[rev-vdW-DF2] As2SSe2 in #12 (remark: doubtful): onset of strong absorption (10 per μm) = 1.112 eV
[HSE06] CdKO2Rb in #107, (001) plane strained biaxially by +1.5%: onset of strong absorption (10 per μm) = 4.216 eV, reflectance at 589 nm = 7.706 %, refractive index at 589 nm = 1.769, extinction coefficient at 589 nm = 0.000, refractive index at 193 nm = 1.715, extinction coefficient at 193 nm = 1.196
[LDA] I2Sr2Te in #164: onset of strong absorption (10 per μm) = 3.169 eV, reflectance at 589 nm = 17.27 %, refractive index at 589 nm = 2.422, extinction coefficient at 589 nm = 0.000, refractive index at 193 nm = 1.712, extinction coefficient at 193 nm = 1.724
[r2SCAN] YLuC3N6 in Cm, on the lattice of YScC3N6: onset of strong absorption (10 per μm) = 4.224 eV, reflectance at 589 nm = 15.20 %, refractive index at 589 nm = 2.278, extinction coefficient at 589 nm = 0.000, refractive index at 193 nm = 2.453, extinction coefficient at 193 nm = 1.371
[r2SCAN] AlLiO8W2 in #164: onset of strong absorption (10 per μm) = 5.093 eV, reflectance at 589 nm = 11.71 %, refractive index at 589 nm = 2.040, extinction coefficient at 589 nm = 0.000, refractive index at 193 nm = 1.878, extinction coefficient at 193 nm = 0.945
[mTASK] Be2Si2BiAs3 in C2: onset of strong absorption (10 per μm) = 2.956 eV, reflectance at 589 nm = 28.76 %, refractive index at 589 nm = 3.313, extinction coefficient at 589 nm = 0.012, refractive index at 193 nm = 2.057, extinction coefficient at 193 nm = 2.694
[rev-vdW-DF2] In2HfBr5I in I4mm: onset of strong absorption (10 per μm) = 2.791 eV, reflectance at 589 nm = 21.09 %, refractive index at 589 nm = 2.698, extinction coefficient at 589 nm = 0.000, refractive index at 193 nm = 1.476, extinction coefficient at 193 nm = 1.271
[r2SCAN+rVV10] MoTe2 (molybdenum ditelluride) in #187, external pressure of 2 GPa: onset of strong absorption (10 per μm) = 1.417 eV, reflectance at 589 nm = 43.35 %, extinction coefficient at 589 nm = 1.677, refractive index at 193 nm = 1.389, extinction coefficient at 193 nm = 1.771; vs lab value: MoTe2 (2H, P63/mmc) at ambient pressure: refractive index 4.84 (at 1550 nm, in the basal plane, spectroscopic ellipsometry)
[HSE06] KCO2H in #63, (100) plane strained biaxially by +2%: onset of strong absorption (10 per μm) = 7.275 eV, reflectance at 589 nm = 3.628 %, refractive index at 589 nm = 1.471, extinction coefficient at 589 nm = 0.000, refractive index at 193 nm = 1.662, extinction coefficient at 193 nm = 0.003
[PBEsol] RbCO in I4/mmm: onset of strong absorption (10 per μm) = 4.364 eV, reflectance at 589 nm = 9.543 %, refractive index at 589 nm = 1.894, extinction coefficient at 589 nm = 0.000, refractive index at 193 nm = 1.873, extinction coefficient at 193 nm = 1.173
[PBEsol] scheelite-type LuVO4 in I41/a, +3% uniaxial strain along [110]: onset of strong absorption (10 per μm) = 3.004 eV, reflectance at 589 nm = 19.73 %, refractive index at 589 nm = 2.598, extinction coefficient at 589 nm = 0.000, refractive index at 193 nm = 2.159
[evGW0@r2SCAN] CuNbS3 in R-3: onset of strong absorption (10 per μm) = 0.830 eV, reflectance at 589 nm = 49.95 %, refractive index at 589 nm = 2.899, extinction coefficient at 589 nm = 2.823, refractive index at 193 nm = 1.775, extinction coefficient at 193 nm = 1.572
[HSE06] Ga2GeO5 in Cmcm: onset of strong absorption (10 per μm) = 5.775 eV, reflectance at 589 nm = 8.668 %, refractive index at 589 nm = 1.835, extinction coefficient at 589 nm = 0.000, refractive index at 193 nm = 2.111, extinction coefficient at 193 nm = 0.233
[r2SCANh] AlAu4Ga3Zr4 in #215: onset of strong absorption (10 per μm) = 1.435 eV, reflectance at 589 nm = 47.64 %, refractive index at 589 nm = 5.209, extinction coefficient at 589 nm = 1.115, refractive index at 193 nm = 1.721, extinction coefficient at 193 nm = 2.052
[HSEsol] AsBrSe in #156: onset of strong absorption (10 per μm) = 1.896 eV, reflectance at 589 nm = 38.21 %, refractive index at 589 nm = 4.137, extinction coefficient at 589 nm = 0.627, refractive index at 193 nm = 0.716, extinction coefficient at 193 nm = 2.180
[SCAN] PbS7SeZn7 in #156: onset of strong absorption (10 per μm) = 2.635 eV, reflectance at 589 nm = 23.03 %, refractive index at 589 nm = 2.842, extinction coefficient at 589 nm = 0.090, refractive index at 193 nm = 2.543, extinction coefficient at 193 nm = 2.004
[PBEsol] B3Ca5FO9 in #8, +2.25% shear deformation between [100] and [010]: onset of strong absorption (10 per μm) = 6.173 eV, reflectance at 589 nm = 7.991 %, refractive index at 589 nm = 1.788, extinction coefficient at 589 nm = 0.000, refractive index at 193 nm = 2.406, extinction coefficient at 193 nm = 0.277
[r2SCAN] CrO6Sr2Ta in #124 (remark: not the ground state): onset of strong absorption (10 per μm) = 3.273 eV, reflectance at 589 nm = 16.28 %, refractive index at 589 nm = 2.353, extinction coefficient at 589 nm = 0.002, refractive index at 193 nm = 1.898, extinction coefficient at 193 nm = 1.325
[B1WC] Ag2Na2PRb2Sb in #6: onset of strong absorption (10 per μm) = 2.068 eV, reflectance at 589 nm = 33.76 %, refractive index at 589 nm = 3.684, extinction coefficient at 589 nm = 0.556, refractive index at 193 nm = 0.898, extinction coefficient at 193 nm = 1.547
[HSE06] SnGe2SiO8 in P-4: onset of strong absorption (10 per μm) = 5.678 eV, reflectance at 589 nm = 5.855 %, refractive index at 589 nm = 1.639, extinction coefficient at 589 nm = 0.000, refractive index at 193 nm = 1.918, extinction coefficient at 193 nm = 0.677
[r2SCAN] NaCuSe in Cmme (remark: doubtful: it relaxed to a cell whose proportions differ from the given one's by over 8%): onset of strong absorption (10 per μm) = 3.229 eV, reflectance at 589 nm = 17.03 %, refractive index at 589 nm = 2.405, extinction coefficient at 589 nm = 0.000, refractive index at 193 nm = 1.559, extinction coefficient at 193 nm = 1.516
[r2SCAN] β-silver gallium oxide, (100) plane strained biaxially by +1%: onset of strong absorption (10 per μm) = 3.218 eV, reflectance at 589 nm = 13.28 %, refractive index at 589 nm = 2.110, extinction coefficient at 589 nm = 0.247, refractive index at 193 nm = 1.930, extinction coefficient at 193 nm = 0.719
[LDA] Ga2SSeTe in #9, +1.5% shear deformation between [010] and [001]: onset of strong absorption (10 per μm) = 2.376 eV, reflectance at 589 nm = 29.86 %, refractive index at 589 nm = 3.379, extinction coefficient at 589 nm = 0.306, refractive index at 193 nm = 1.760, extinction coefficient at 193 nm = 1.975
[LDA] chalcopyrite BCuSe2, (100) plane strained biaxially by +1%: onset of strong absorption (10 per μm) = 2.462 eV, reflectance at 589 nm = 34.77 %, refractive index at 589 nm = 3.873, extinction coefficient at 589 nm = 0.051, refractive index at 193 nm = 2.621, extinction coefficient at 193 nm = 2.037